First-principles data

1. Ni1 Si1 Y1 in P-6m2: SevenNet-l3i5 (machine-learned potential) (remark: doubtful: it relaxed to a cell whose proportions differ from the given one's by over 8%) E_form -0.82 eV per atom
2. Pt1 S1 Si1 in Pca21: AM05 E_form -0.75 eV per atom
3. SnGe2Si5 in P3m1: MS1 E_form 0.10 eV per atom
4. As1 Li12 Sb3 in Pm-3m: PET-OMat-S+D3(BJ) (machine-learned potential) E_form -0.72 eV per atom
5. Cu1 Rh2 Si1 in P4/mmm: MACE-MPA-0 (machine-learned potential) E_form -0.51 eV per atom
6. Mo1 Ru1 W1 in P4/nmm: PBEsol E_form 0.12 eV per atom
7. Fe1 La1 Sr1 in Cmcm: MACE-MPA-0 (machine-learned potential) E_form 0.10 eV per atom
8. Bi1 Na1 O6 Ti2 in P4mm: MACE-MPA-0+D3(BJ) (machine-learned potential) E_form -2.63 eV per atom
9. B2 Ta2 V1 in P4/mbm: HSE06 E_form -0.90 eV per atom
10. MoCu in Pmma: r²SCAN E_form 0.25 eV per atom
11. Cd1 Hg1 Mg1 Se3 in P3m1: PET-OMat-S (machine-learned potential) E_form -0.68 eV per atom
12. AlB2-type MgB2: LAK E_form -0.15 eV per atom [measured: formation enthalpy -55.66 kJ/mol (calorimetry)]
13. Bi1 La1 Na2 Te4 in P2/m: MS2 E_form -1.00 eV per atom
14. Cu1 Ge1 Ti1 Zn1 in Pmmm: RPA@r2SCAN E_form -0.31 eV per atom
15. MgHfN2 in I41/amd: r2SCAN+rVV10 (remark: doubtful: it includes the strain energy of another functional's geometry) E_form -1.83 eV per atom
16. Sn5SiN8 in Pm: PBEsol E_form 0.05 eV per atom
17. Hf1 Mo1 Ta1 W1 in Cmm2: HSE06 E_form 0.10 eV per atom
18. Se2 Te2 Ti1 Zr1 in P3m1: r2SCAN+D3(BJ) E_form -1.18 eV per atom
19. Bi2 In4 Sb1 Se1 in I-42m: PBEsol E_form -0.04 eV per atom
20. Rh1 Ti1 Zr2 in P4/mmm: SOGGA E_form -0.38 eV per atom
21. B4 Ta3 in Immm: LAK (remark: doubtful: it includes the strain energy of another functional's geometry) E_form -0.78 eV per atom
22. Hf2 O8 Ti1 Zr1 in Cmm2: SevenNet-0 (machine-learned potential) E_form -3.37 eV per atom
23. tetragonal SrCuO2: OFR2 E_form -1.84 eV per atom
24. C1 Si6 Sn1 in Pm: HSE06 E_form 0.27 eV per atom